[PBEsol on HSE06 bands with spin–orbit coupling] ZB indium monophosphide: orientation-averaged electron mobility at room temperature = 3702 cm² V⁻¹ s⁻¹, average electron mobility in the strained plane at room temperature = 3702 cm² V⁻¹ s⁻¹, electron mobility μ_⊥ (perpendicular to the strained plane, T = 300 K) = 3702 cm² V⁻¹ s⁻¹, hole mobility μ_h at room temperature (averaged over directions) = 167.8 cm² V⁻¹ s⁻¹, mean mobility of holes parallel to the strained plane at room temperature = 167.8 cm² V⁻¹ s⁻¹, mobility of holes along the normal to the strained plane at room temperature = 167.8 cm² V⁻¹ s⁻¹ [observed: electron mobility 4600 cm²/(V s) (cubic, -43m, 300 K, undoped), hole mobility 150 cm²/(V s) (cubic, 300 K)]
[DFT-PBEsol] zincblende zinc monosulfide (space group F4̄3m, no. 216), (001)-plane biaxial strain: +0.8% (remark: doubtful): direction-averaged in-plane stress σ_ip (positive for tension) = 0.518 GPa
[DFT-PBE] InBP2 (space group R3m): lowest optical phonon frequency at Γ (imaginary shown as negative) = 90.37 cm^-1
[DFT-PBEsol] N₂Ti₂VZr (space group Amm2, no. 38): ΔH_f = -1.28 eV/atom
[PBE+D4] CsH₄Rb₃ (space group Pm3̄m, no. 221): B_0 = 12 GPa
[GW (G0W0 from PBE)] rock-salt NaCl (space group Fm-3m), +1.6% uniaxial strain along [110], other dimensions held: calculated VBM–CBM gap = 7.97 eV [observed: unstrained NaCl (Fm-3m): band gap 8.9 eV]
[DFT-PBEsol] GaGeLi (space group P6₃mc, no. 186): ΔH_f = -0.29 eV/atom
[DFT-PBEsol] AlCuNi (space group P3m1, no. 156): lowest optical phonon frequency at Γ (imaginary shown as negative) = 111.7 cm^-1, phonon resistivity ρ_ph perpendicular to c at room temperature = 8.871 μΩ·cm, phonon contribution to the c-axis resistivity at room temperature = 6.216 μΩ·cm, dimensionless electron–phonon coupling λ_el-ph = 0.218, electron mean free path λ (300 K) = 11.85 nm
[revTPSS] ZrOs (space group Pm-3m) (remark: doubtful): Fermi velocity averaged over the Fermi surface = 9.452 10⁵ m/s
[DFT-PBE] NaH (sodium hydride) (space group Fm3̄m, no. 225): mean atomic volume = 14.1 Å3/atom [observed: volume 14.53 Å³/atom (diffraction)]
[DFT (LDA)] Cu3Au-type InPt₃, (001)-plane biaxial strain: -0.5%: electronic density of states near the Fermi level (within about 0.2 eV) = 0.715 states/eV per atom, Fermi velocity averaged over the Fermi surface = 4.090 10⁵ m/s, strain energy per atom = 0.701 meV/atom, direction-averaged in-plane stress σ_ip (positive for tension) = -1.361 GPa
[EAM (force field)] TiW₃ (space group Cmmm, no. 65): mean atomic volume = 16.3 Å3/atom
[DFT-PBEsol] AsB₂Sb (space group P4̄m2, no. 115): mean atomic volume = 15.6 Å3/atom
[DFT-PBEsol] Co₃LiNa₂O₆ (space group C2/m, no. 12) (remark: doubtful): m_e* = 1.21 m0
[DFT-PBEsol] L12 Pd₃Sn (space group Pm3̄m, no. 221) (remark: without LO-TO splitting): ω_max(Γ) = 207 cm^-1
[DFT-r2SCAN] Al₂CuPt (space group P3m1, no. 156): calculated VBM–CBM gap = 0.00 eV
[PET-OMAD-S (machine-learned potential)] InAl2P2As (space group I-4m2): ΔH_f = -0.39 eV/atom
[PET-OMAD-S (machine-learned potential)] antifluorite dilithium telluride: v_L (polycrystal) = 3.700 km s⁻¹, aggregate shear-wave velocity V_S = 2.093 km s⁻¹, Debye temperature from elastic constants = 246.1 K
[HSE06@PBE] BeTe (beryllium telluride) (space group F4̄3m, no. 216), (001)-plane biaxial strain: +0.75%: calculated minimum direct band gap = 4.383 eV [observed: unstrained BeTe (F-43m): smallest direct gap 4.2 eV]
[GFN1-xTB (tight binding)] rock-salt PbSe (space group Fm-3m): v_L (polycrystal) = 4.191 km s⁻¹, aggregate shear-wave velocity V_S = 2.279 km s⁻¹, Debye temperature from elastic constants = 255.4 K [observed: longitudinal speed of sound 3220 m/s (NaCl type), transverse speed of sound 1760 m/s, or 1.76 km/s (NaCl type), Debye temperature 153 K (rock salt, ceramic, calorimetric, low-temperature heat capacity)]
[DFT-PBE] rocksalt calcium monosulfide (space group Fm3̄m, no. 225), at a pressure of 1 GPa (remark: without LO-TO splitting): ω_max(Γ) = 224 cm^-1 [observed: CaS (Fm-3m) at ambient pressure: highest zone-centre phonon 229 cm⁻¹ (single crystal, infrared reflection)]
[DFT-PBEsol] beta-carborundum: lattice constant a = 4.357 Å, mass density = 3.221 g/cm^3, average distance from each atom to its closest neighbor = 1.886 Å, min. C–1NN distance = 1.886 Å, longest C–neighbour distance in the first coordination sphere = 1.886 Å [observed: a = 4.359 Å (3C, 300 K), density 3.22 g/cm³ (β, face-centered cubic, X-ray density)]
[DFT-PBE] anti-NiAs-type niobium(III) nitride, (0001)-plane biaxial strain: +1%: mean atomic volume = 10.8 Å3/atom [observed: unstrained NbN (P63/mmc): volume 10.55 Å³/atom (diffraction)]
[DFT-PBEsol] hcp Sr (space group P63/mmc) (remark: doubtful: the result may have an error that comes from the set-up or the analysis): bulk resistivity at room temperature = 24.7 μΩ·cm [observed: Sr (Fm-3m): resistivity 13.4 μΩ cm (298 K)]
[DFT-r2SCAN] As₂CaZn₂ (space group P3̄m1, no. 164), at a pressure of 2 GPa: calculated minimum direct band gap = 0.948 eV
[DFT-PBE] CN₂NbTa₂ (space group P6̄m2, no. 187): ΔH_f = -0.89 eV/atom
[PET-OMAD-S (machine-learned potential)] CrMo (space group Pm3̄m, no. 221): G_VRH = 90.51 GPa, E_VRH = 242.9 GPa, largest normal-mode wavenumber at the simulation cell's Brillouin-zone center = 277.1 cm^-1, alloy formation energy referenced to the Im3̄m phases of chromium and molybdenum = 45.32 meV/atom, Poisson's ratio (Voigt–Reuss–Hill average) = 0.342, v_L (polycrystal) = 6.385 km s⁻¹
[LAK] Li4BrCl3 (space group Pm-3m): ΔH_mix relative to LiCl (Fm3̄m) and LiBr (Fm3̄m) = 13.88 meV/atom
[DFT-PBEsol] Au₂Ba (space group P6/mmm, no. 191), (101̄0)-plane biaxial strain: +1%, cell clamped out of plane: bulk resistivity at room temperature = 19.2 μΩ·cm
[DFT-PBEsol] LaZn (space group Pm3̄m, no. 221), at a pressure of 6 GPa (remark: without LO-TO splitting): ω_max(Γ) = 145 cm^-1
[PET-OMAD-S+D3(BJ) (machine-learned potential)] Mg₃O₄Zn (space group I4/mmm, no. 139), (001)-plane biaxial strain: +2.4%: strain energy per atom = 10.21 meV/atom, direction-averaged in-plane stress σ_ip (positive for tension) = 6.960 GPa
[DFT-PBEsol] RuAl (space group P-6m2), on the lattice of RuCu (remark: without LO-TO splitting): ω_max(Γ) = 359 cm^-1